Relaxed structures from a DFT study of Mg on Sc's site in Sc2O3 (Ia-3)

They can include metastable forms and reference structures, such as a clean host or a free molecule. Learned potentials proposed many of the starting structures, and made any amorphous part.

A periodic cell (MgO96Sc63, charge +3), relaxed in r2SCAN:
160
Lattice="-9.8336 -9.8336 0 -9.8336 0 -9.8336 0 -9.8336 -9.8336" pbc="T T T"
O -11.202 -11.122 -18.722
O -13.814 -13.359 -18.383
O -16.038 -15.678 -18.284
O -8.745 -10.319 -17.788
Sc -12.66 -14.762 -17.215
Sc -11.977 -9.838 -17.232
Sc -9.907 -7.32 -16.961
Sc -14.77 -12.292 -16.873
O -8.753 -9.266 -16.689
O -13.476 -10.778 -16.152
O -16.048 -13.819 -16.139
O -15.747 -18.288 -16.031
O -13.828 -16.149 -16.037
O -10.821 -11.247 -16.021
O -18.29 -16.177 -15.744
O -13.36 -13.462 -15.7
O -11.195 -8.544 -15.704
O -6.802 -10.898 -15.243
Sc -12.295 -16.86 -14.77
Sc -9.872 -14.786 -14.75
Sc -14.74 -14.722 -14.76
Sc -12.314 -11.967 -14.755
Sc -9.91 -9.823 -14.813
Sc -14.709 -19.588 -14.687
Sc -17.215 -12.639 -14.747
Sc -7.269 -7.647 -14.695
Sc -9.83 -4.926 -14.75
O -7.946 -10.896 -14.255
O -13.345 -18.374 -13.804
O -16.142 -16.002 -13.798
O -11.26 -13.489 -13.793
O -13.339 -8.555 -13.82
O -8.867 -8.472 -13.581
O -10.783 -16.16 -13.468
O -15.688 -13.338 -13.457
O -13.763 -11.223 -13.458
O -10.764 -6.316 -13.473
O -13.462 -15.684 -13.366
O -18.384 -13.82 -13.356
O -10.998 -10.783 -13.378
O -8.562 -13.741 -13.326
O -6.153 -8.811 -13.304
Sc -14.709 -17.167 -12.597
Sc -9.924 -12.386 -12.567
Sc -11.971 -14.784 -12.288
Sc -16.864 -14.725 -12.289
Sc -12.618 -9.822 -12.292
Sc -2.808 -9.849 -12.277
Sc -7.643 -9.745 -12.256
Sc -11.937 -4.912 -12.29
Sc -9.827 -17.199 -11.951
Sc -14.713 -12.282 -11.957
Sc -9.828 -7.361 -11.972
Sc -4.91 -12.297 -11.943
O -8.848 -11.198 -11.28
O -11.1 -8.88 -11.255
O -11.127 -18.723 -11.23
O -8.543 -15.681 -11.25
O -13.465 -13.815 -11.224
O -16.006 -10.782 -11.207
O -6.19 -10.759 -11.238
O -8.543 -5.837 -11.226
O -10.789 -13.362 -11.107
O -13.79 -8.453 -11.127
O -3.981 -8.442 -11.12
O -5.856 -6.291 -11.113
O -10.774 -3.515 -11.113
O -18.702 -11.22 -10.983
O -11.233 -16.036 -10.776
O -16.135 -13.455 -10.761
O -6.299 -13.46 -10.781
O -13.334 -11.116 -10.773
O -3.521 -11.122 -10.765
O -8.42 -8.522 -10.814
O -11.202 -6.199 -10.778
Sc -9.895 -19.594 -9.855
Sc -17.108 -11.984 -9.857
Sc -7.371 -11.945 -9.861
Sc -9.833 -9.833 -9.862
Sc -7.353 -16.867 -9.842
Sc -9.825 -14.763 -9.833
Sc -12.288 -12.633 -9.834
Sc -14.737 -9.808 -9.824
Sc -4.923 -9.833 -9.823
Sc -12.277 -7.717 -9.837
Sc -2.497 -7.701 -9.85
Sc -7.377 -7.003 -9.827
Sc -14.741 -4.915 -9.837
Sc -9.839 -4.893 -9.843
Sc -4.907 -4.94 -9.842
Sc -12.299 -2.805 -9.832
O -8.439 -13.461 -8.908
O -11.217 -11.119 -8.91
O -16.095 -8.513 -8.949
O -6.33 -8.534 -8.898
O -13.356 -6.212 -8.901
O -3.537 -6.198 -8.894
O -8.465 -3.488 -8.842
O -8.901 -16.139 -8.577
O -13.804 -13.349 -8.567
O -5.873 -11.232 -8.559
O -10.754 -8.455 -8.561
O -1.02 -8.402 -8.575
O -8.553 -10.776 -8.495
O -8.899 -6.264 -8.547
O -11.121 -13.813 -8.447
O -15.797 -11.211 -8.42
O -13.449 -8.896 -8.435
O -3.656 -8.893 -8.435
O -6.214 -5.829 -8.431
O -11.13 -3.98 -8.424
Sc -9.835 -12.297 -7.729
Sc -14.757 -7.372 -7.739
Sc -4.937 -7.379 -7.715
Sc -9.915 -2.496 -7.661
Sc -7.72 -14.759 -7.391
Sc -11.949 -9.835 -7.381
Sc -7.042 -9.836 -7.384
Mg -16.701 -9.709 -7.444
Sc -7.747 -4.91 -7.39
Sc -2.792 -4.935 -7.382
Sc -4.845 -2.525 -7.112
Sc -9.831 -7.386 -7.033
O -13.588 -10.778 -6.308
O -8.559 -8.907 -6.31
O -11.127 -5.862 -6.313
O -1.289 -5.857 -6.326
O -6.191 -3.903 -6.336
O -8.896 -13.392 -6.209
O -10.813 -11.237 -6.205
O -5.862 -8.449 -6.203
O -3.968 -6.322 -6.204
O -8.929 -3.559 -6.183
O -6.327 -11.123 -5.859
O -11.237 -8.554 -5.867
O -8.436 -6.199 -5.854
O -3.502 -3.644 -5.878
Sc -12.299 -11.954 -4.907
Sc -9.84 -9.84 -4.904
Sc -4.924 -9.84 -4.923
Sc -7.377 -7.735 -4.913
Sc -2.458 -7.031 -4.91
Sc -4.878 -4.943 -4.911
Sc -7.368 -3.014 -4.912
O -6.305 -6.204 -3.992
O -1.381 -3.63 -3.977
O -8.444 -11.128 -3.925
O -8.894 -8.451 -3.622
O -5.833 -3.56 -3.632
O -3.995 -1.379 -3.63
O -11.124 -10.788 -3.505
O -6.202 -8.903 -3.511
O -3.616 -5.864 -3.53
Sc -9.828 -12.289 -2.777
Sc -4.913 -7.388 -2.811
Sc -7.716 -9.829 -2.431
Sc -7.002 -4.935 -2.436
O -3.62 -3.975 -1.399
O -5.845 -6.311 -1.3
O -8.458 -8.539 -0.928

A periodic cell (MgO96Sc63, charge +2, atomic moments summing to 0.9 μB), relaxed in r2SCAN with forces of up to 0.24 eV/Å left:
160
Lattice="-9.8336 -9.8336 0 -9.8336 0 -9.8336 0 -9.8336 -9.8336" pbc="T T T"
O -11.223 -11.119 -18.699
O -13.812 -13.361 -18.373
O -16.041 -15.679 -18.286
Sc -12.647 -14.759 -17.213
Sc -11.929 -9.849 -17.188
Sc -14.76 -12.305 -16.849
O -15.756 -18.27 -16.082
O -16.052 -13.837 -16.127
O -13.46 -10.785 -16.131
O -13.829 -16.156 -16.033
O -10.794 -11.254 -15.997
O -7.95 -10.053 -15.832
O -18.317 -16.232 -15.746
O -13.369 -13.483 -15.68
O -11.023 -8.559 -15.689
O -6.838 -10.871 -15.603
Sc -12.298 -16.861 -14.76
Sc -14.699 -19.557 -14.736
Sc -14.749 -14.752 -14.744
Sc -9.879 -14.794 -14.741
Sc -17.214 -12.66 -14.737
Sc -12.327 -11.985 -14.73
Sc -14.761 -9.854 -14.745
Sc -7.284 -7.7 -14.683
Sc -9.827 -4.936 -14.707
Sc -9.876 -9.98 -14.619
O -13.363 -18.379 -13.808
O -16.161 -16.043 -13.784
O -11.252 -13.494 -13.781
O -13.327 -8.57 -13.837
O -8.468 -11.234 -13.654
O -10.801 -16.177 -13.456
O -13.82 -11.241 -13.45
O -8.86 -8.498 -13.531
O -10.767 -6.342 -13.461
O -15.7 -13.372 -13.445
O -13.482 -15.71 -13.343
O -8.585 -13.89 -13.324
O -18.387 -13.839 -13.341
O -11.132 -10.827 -13.309
O -6.183 -8.905 -13.334
Sc -14.743 -17.205 -12.592
Sc -9.856 -12.358 -12.566
Sc -11.964 -14.785 -12.274
Sc -16.869 -14.74 -12.254
Sc -2.817 -9.856 -12.27
Sc -12.648 -9.845 -12.274
Sc -11.94 -4.93 -12.275
Sc -7.717 -9.872 -12.239
Sc -9.84 -17.224 -11.941
Sc -14.753 -12.303 -11.93
Sc -4.93 -12.296 -11.929
Sc -9.826 -7.397 -11.944
O -11.136 -18.742 -11.222
O -8.549 -15.7 -11.235
O -13.477 -13.832 -11.216
O -16.034 -10.786 -11.213
O -6.207 -10.784 -11.197
O -11.107 -8.913 -11.228
O -8.547 -5.871 -11.214
O -10.794 -13.393 -11.088
O -8.908 -11.257 -11.059
O -18.727 -11.238 -11.084
O -3.989 -8.455 -11.108
O -13.785 -8.444 -11.139
O -5.867 -6.318 -11.098
O -10.775 -3.533 -11.11
O -11.23 -16.06 -10.759
O -6.314 -13.472 -10.765
O -13.344 -11.139 -10.771
O -3.525 -11.131 -10.767
O -8.438 -8.559 -10.777
O -11.208 -6.222 -10.771
O -16.155 -13.464 -10.74
Sc -7.36 -16.854 -9.866
Sc -14.721 -9.825 -9.859
Sc -9.841 -19.655 -9.836
Sc -9.832 -14.763 -9.837
Sc -12.282 -12.657 -9.835
Sc -7.38 -11.965 -9.796
Sc -17.194 -11.933 -9.804
Sc -9.835 -9.857 -9.805
Sc -4.921 -9.85 -9.8
Sc -12.276 -7.733 -9.828
Sc -2.477 -7.739 -9.834
Sc -7.391 -7.036 -9.806
Sc -14.743 -4.915 -9.835
Sc -9.835 -4.915 -9.819
Sc -4.928 -4.945 -9.835
Sc -12.29 -2.812 -9.819
O -16.075 -8.49 -9.012
O -8.442 -13.487 -8.868
O -11.239 -11.144 -8.873
O -6.32 -8.553 -8.88
O -13.348 -6.209 -8.9
O -3.535 -6.22 -8.888
O -8.444 -3.599 -8.861
O -8.896 -16.152 -8.567
O -13.809 -13.375 -8.557
O -15.674 -11.21 -8.512
O -5.86 -11.237 -8.523
O -10.774 -8.462 -8.529
O -0.96 -8.432 -8.542
O -8.9 -6.303 -8.528
O -11.129 -13.84 -8.429
O -8.557 -10.799 -8.398
O -13.455 -8.903 -8.438
O -3.628 -8.907 -8.413
O -6.21 -5.845 -8.403
O -11.117 -3.972 -8.422
O -8.543 -0.836 -8.399
Sc -9.847 -12.321 -7.698
Mg -16.707 -9.739 -7.663
Sc -14.751 -7.368 -7.75
Sc -4.93 -7.393 -7.707
Sc -9.83 -2.447 -7.7
Sc -7.718 -14.78 -7.381
Sc -11.962 -9.845 -7.371
Sc -7.035 -9.848 -7.354
Sc -7.739 -4.911 -7.358
Sc -2.832 -4.927 -7.382
Sc -0.155 -7.217 -7.103
Sc -4.867 -2.51 -7.123
Sc -9.836 -7.394 -7.014
O -13.575 -10.786 -6.307
O -8.559 -8.91 -6.294
O -11.137 -5.879 -6.311
O -1.322 -5.827 -6.298
O -6.23 -3.83 -6.296
O -8.901 -13.427 -6.184
O -10.821 -11.256 -6.187
O -5.864 -8.456 -6.189
O -3.978 -6.324 -6.195
O -8.937 -3.552 -6.171
O -3.528 -3.64 -5.872
O -6.318 -11.142 -5.838
O -11.25 -8.568 -5.847
O -8.443 -6.212 -5.844
Sc -12.319 -11.961 -4.9
Sc -9.849 -9.849 -4.903
Sc -7.384 -7.738 -4.906
Sc -2.455 -7.051 -4.895
Sc -4.915 -4.918 -4.914
Sc -7.489 -2.921 -4.813
O -8.455 -11.143 -3.959
O -6.3 -6.206 -3.993
O -1.394 -3.652 -3.978
O -8.904 -8.461 -3.623
O -5.88 -3.53 -3.622
O -4.035 -1.374 -3.644
O -11.148 -10.799 -3.507
O -6.199 -8.9 -3.508
O -3.615 -5.863 -3.541
Sc -9.842 -12.3 -2.79
Sc -4.91 -7.382 -2.82
Sc -7.724 -9.842 -2.448
Sc -7.013 -4.949 -2.438
O -3.626 -3.98 -1.399
O -5.835 -6.311 -1.308
O -8.451 -8.549 -0.94

A periodic cell (MgO48Sc31, charge +3), relaxed in HSE06 with forces of up to 0.11 eV/Å left:
80
Lattice="0 0 -9.8336 0 9.8336 0 9.8336 0 0" pbc="T T T"
Sc 4.928 0.011 -9.815
Sc 7.381 7.025 -9.832
O 3.573 1.328 -8.953
O 6.298 3.608 -8.892
O 1.361 6.351 -8.852
O 8.493 8.528 -8.897
O 8.828 1.401 -8.582
O 0.938 3.571 -8.569
O 5.88 6.292 -8.565
O 6.195 0.923 -8.43
O 3.62 3.997 -8.442
O 8.544 5.838 -8.434
O 3.863 8.434 -8.45
O 1.071 9.344 -7.946
Sc 4.899 2.443 -7.723
Sc 9.749 7.311 -7.646
Mg 2.962 0.106 -7.444
Sc 2.098 4.906 -7.404
Sc 7.035 4.87 -7.384
Sc 7.681 9.813 -7.403
Sc 9.768 2.494 -7.131
Sc 4.981 7.292 -7.135
O 1.06 0.534 -6.87
O 8.544 3.95 -6.317
O 3.642 5.918 -6.329
O 6.052 8.865 -6.299
O 3.921 1.362 -6.178
O 5.859 3.501 -6.205
O 0.914 6.205 -6.185
O 8.789 8.404 -6.189
O 8.466 1.269 -5.883
O 1.38 3.473 -5.911
O 6.331 6.178 -5.89
O 3.015 8.749 -5.345
Sc 9.748 9.825 -4.976
Sc 7.375 2.788 -4.927
Sc 4.975 4.905 -4.917
Sc 9.804 4.853 -4.909
Sc 2.47 6.805 -4.907
Sc 7.346 7.671 -4.907
Sc 4.959 0.068 -4.838
Sc 2.567 2.172 -4.842
O 1.886 8.742 -4.395
O 6.343 1.272 -3.967
O 3.537 3.66 -3.973
O 8.434 6.168 -3.948
O 0.974 1.327 -3.732
O 8.893 3.488 -3.637
O 4.011 6.271 -3.62
O 5.904 8.451 -3.614
O 6.227 3.961 -3.536
O 1.278 5.918 -3.491
O 8.686 8.853 -3.531
O 3.684 1.011 -3.444
Sc 4.969 2.477 -2.76
Sc 9.762 7.276 -2.703
Sc 2.196 0.078 -2.392
Sc 2.83 4.911 -2.429
Sc 7.711 4.877 -2.45
Sc 7.06 9.815 -2.436
Sc 0.018 2.465 -2.14
Sc 4.97 7.365 -2.119
O 8.569 0.939 -1.41
O 1.299 3.987 -1.409
O 6.221 5.845 -1.387
O 3.669 8.879 -1.381
O 5.889 1.362 -1.294
O 3.992 3.54 -1.292
O 8.88 6.294 -1.267
O 1.005 8.463 -1.305
O 1.397 1.3 -0.963
O 8.469 3.616 -0.95
O 3.555 6.203 -0.935
O 6.337 8.534 -0.932
Sc 2.564 7.658 -0.057
Sc 9.775 0.06 -0.039
Sc 7.357 2.12 -0.013
Sc 2.486 2.814 -0.002
Sc 0.007 4.914 -0.01
Sc 4.943 4.882 -0.006

A periodic cell (MgO48Sc31, charge +3), relaxed in DD-RSH-CAM:
80
Lattice="0 0 -9.8336 0 9.8336 0 9.8336 0 0" pbc="T T T"
Sc 4.926 0.013 -9.817
O 3.579 1.332 -8.95
O 6.292 3.604 -8.888
O 1.36 6.356 -8.851
O 8.499 8.525 -8.895
O 8.823 1.399 -8.584
O 0.938 3.58 -8.566
O 5.883 6.288 -8.567
O 6.199 0.923 -8.436
O 3.62 3.998 -8.45
O 8.541 5.842 -8.434
O 3.858 8.439 -8.445
O 1.069 9.356 -7.941
Sc 4.899 2.443 -7.723
Sc 9.747 7.31 -7.646
Mg 2.954 0.118 -7.459
Sc 2.102 4.904 -7.405
Sc 7.033 4.868 -7.386
Sc 7.685 9.818 -7.403
Sc 9.766 2.493 -7.136
Sc 4.986 7.288 -7.138
O 1.06 0.527 -6.878
O 8.539 3.946 -6.314
O 3.638 5.926 -6.323
O 6.057 8.858 -6.294
O 3.912 1.351 -6.183
O 5.861 3.505 -6.204
O 0.919 6.199 -6.187
O 8.786 8.406 -6.191
O 8.476 1.271 -5.885
O 1.374 3.469 -5.912
O 6.327 6.178 -5.893
O 3.006 8.751 -5.315
Sc 9.748 9.823 -4.981
Sc 7.378 2.785 -4.923
Sc 4.975 4.906 -4.916
Sc 9.799 4.853 -4.912
Sc 2.469 6.807 -4.904
Sc 7.345 7.67 -4.906
Sc 4.954 0.064 -4.839
Sc 2.572 2.176 -4.842
O 1.887 8.741 -4.386
O 6.333 1.274 -3.969
O 3.544 3.658 -3.97
O 8.437 6.168 -3.943
O 0.983 1.32 -3.732
O 8.895 3.494 -3.635
O 4.005 6.266 -3.619
O 5.909 8.457 -3.609
O 6.229 3.958 -3.545
O 1.279 5.921 -3.495
O 8.685 8.849 -3.536
O 3.685 1.02 -3.449
Sc 4.973 2.481 -2.755
Sc 9.755 7.27 -2.699
Sc 2.202 0.081 -2.391
Sc 2.834 4.91 -2.428
Sc 7.707 4.871 -2.449
Sc 7.059 9.821 -2.436
Sc 0.012 2.464 -2.139
Sc 4.972 7.363 -2.121
O 8.567 0.939 -1.403
O 1.302 3.985 -1.401
O 6.224 5.847 -1.385
O 3.67 8.876 -1.378
O 5.89 1.357 -1.295
O 3.988 3.545 -1.293
O 8.877 6.285 -1.269
O 1.009 8.467 -1.31
O 1.392 1.306 -0.968
O 8.475 3.613 -0.952
O 3.563 6.203 -0.939
O 6.332 8.531 -0.935
Sc 2.57 7.656 -0.064
Sc 9.777 0.065 -0.036
Sc 7.355 2.124 -0.014
Sc 2.486 2.815 0
Sc 0.002 4.914 -0.007
Sc 4.947 4.881 -0.009
Sc 7.383 7.021 -0.002

A periodic cell (MgO48Sc31, charge +3), relaxed in r2SCAN with forces of up to 0.15 eV/Å left:
80
Lattice="0 0 -9.8336 0 9.8336 0 9.8336 0 0" pbc="T T T"
Sc 4.924 0.013 -9.809
Sc 2.484 2.813 -9.83
O 3.556 1.319 -8.947
O 6.301 3.613 -8.896
O 1.368 6.34 -8.853
O 8.495 8.528 -8.902
O 8.833 1.398 -8.587
O 0.935 3.566 -8.574
O 5.877 6.301 -8.573
O 6.191 0.925 -8.428
O 3.63 4.003 -8.437
O 8.543 5.833 -8.429
O 3.86 8.439 -8.437
O 1.086 9.327 -7.954
Sc 4.897 2.443 -7.719
Sc 9.754 7.316 -7.645
Mg 2.966 0.105 -7.442
Sc 2.106 4.902 -7.403
Sc 7.03 4.87 -7.387
Sc 7.682 9.815 -7.402
Sc 9.764 2.491 -7.135
Sc 4.983 7.292 -7.134
O 1.073 0.538 -6.854
O 8.544 3.959 -6.32
O 3.645 5.918 -6.331
O 6.064 8.866 -6.306
O 3.92 1.353 -6.188
O 5.852 3.495 -6.197
O 0.915 6.216 -6.179
O 8.794 8.401 -6.184
O 8.465 1.269 -5.883
O 1.382 3.481 -5.913
O 6.335 6.175 -5.884
O 3.017 8.768 -5.363
Sc 9.751 9.828 -4.972
Sc 2.568 2.166 -4.854
Sc 7.378 2.786 -4.928
Sc 4.973 4.904 -4.918
Sc 9.807 4.851 -4.906
Sc 2.471 6.809 -4.908
Sc 7.345 7.669 -4.898
Sc 4.958 0.063 -4.847
O 1.866 8.754 -4.391
O 6.344 1.269 -3.967
O 3.533 3.658 -3.978
O 8.434 6.164 -3.956
O 0.97 1.341 -3.737
O 8.895 3.485 -3.642
O 4.01 6.277 -3.623
O 5.899 8.452 -3.613
O 6.223 3.966 -3.539
O 1.279 5.912 -3.488
O 8.682 8.858 -3.52
O 3.684 1.007 -3.448
Sc 4.973 2.481 -2.762
Sc 9.765 7.276 -2.701
Sc 7.712 4.873 -2.45
Sc 2.198 0.077 -2.397
Sc 2.827 4.907 -2.429
Sc 7.061 9.819 -2.43
Sc 0.016 2.464 -2.144
Sc 4.968 7.363 -2.117
O 8.571 0.943 -1.408
O 1.293 3.989 -1.413
O 6.219 5.838 -1.393
O 3.672 8.881 -1.384
O 5.875 1.367 -1.288
O 3.992 3.531 -1.288
O 8.881 6.294 -1.27
O 1.002 8.454 -1.301
O 1.401 1.302 -0.964
O 8.465 3.618 -0.942
O 3.55 6.199 -0.931
O 6.334 8.538 -0.921
Sc 2.561 7.66 -0.051
Sc 9.785 0.055 -0.039
Sc 7.353 2.121 -0.015
Sc 0.005 4.918 -0.01
Sc 4.944 4.881 -0.009
Sc 7.386 7.024 -0.003
